* zinc-blende SiGe, under 0.5 GPa: optB86b-vdW calculated smallest direct gap 1.560 eV
* perovskite CsCdF3, +2% biaxial (001) strain at constant perpendicular cell length: DFT-LDA calculated smallest direct gap 3.885 eV
* HgZn2S2Te [P3m1]: HSE calculated smallest direct gap 0.792 eV
* zinc-blende BP [F-43m], +2.4% biaxial strain in the (001) plane, other dimensions held: GW (G0W0 from PBE) calculated smallest direct gap 4.032 eV; vs lab value: BP (F-43m): smallest direct gap 4.25 eV (film, photo- and electroreflectance)
* AgNCO [R3m]: PBE0@PBE calculated smallest direct gap 4.188 eV
* ScAuGe [F-43m], using the ScAuSn cell parameters: HSE calculated smallest direct gap 0.491 eV
* antifluorite Na2Se, +1% biaxial strain parallel to (110): DFT-LDA calculated smallest direct gap 2.035 eV
* GaAl2P3 [P3m1]: HSE06@PBE calculated smallest direct gap 2.958 eV